* AuLiSn2 in P-3m1, -1.5% uniaxial strain along [0001], other dimensions held: DFT (r2SCAN) computed band-gap energy 0.0 eV
* BrLaS4Sc2 in P4/mmm: hybrid DFT (HSE06) computed band-gap energy 1.5 eV
* C7NbSi6 in R3m, on the lattice of GeSi6C7: r2SCAN+rVV10 computed band-gap energy 0.0 eV
* NbS6SbSr in P312, +1.5% uniaxial strain along [0001]: DFT-LDA computed band-gap energy 0.0 eV
* BrFLi in I4/mmm: DFT-LDA (remark: doubtful: the gap is so narrow that the bands may be crossed or inverted) computed band-gap energy 0.0 eV
* IIn, two-dimensional crystal: GLLB-SC computed band-gap energy 3.6 eV
* CdCl2 in R-3m: PBE0@PBE computed band-gap energy 5.5 eV [experiment: band gap 6.4 eV (single crystal, near-normal-incidence reflectance)]
* Al2PSb in R3m: hybrid DFT (HSE06) computed band-gap energy 1.1 eV
* CdS2Zn in P-6m2, started as P-6m2: HSE06@PBE computed band-gap energy 1.6 eV
* wurtzite AlP, +1% uniaxial strain along [1-100]: PBE0 computed band-gap energy 3.3 eV [experiment: unstrained AlP (F-43m): band gap 2.45 eV (300 K, indirect absorption edge)]
* SeZn: DFT (r2SCAN) computed band-gap energy 1.9 eV [experiment: band gap 2.67 eV (cubic, 300 K)]
* τ-AlMn in P4/mmm: RPBE computed band-gap energy 0.0 eV
* TlTcO4 in I41/a: DFT-LDA computed band-gap energy 1.4 eV
* Pb5SSe2Te2 in R3m, -1.2% biaxial strain in the (0001) plane: hybrid DFT (HSE06) computed band-gap energy 0.6 eV
* AlCZr2 MAX phase in P6_3/mmc, at 3 GPa: DFT (r2SCAN) computed band-gap energy 0.0 eV
* AlB5N6 in P-62m, -1.5% uniaxial strain along [1-100]: PBE+D3 computed band-gap energy 3.8 eV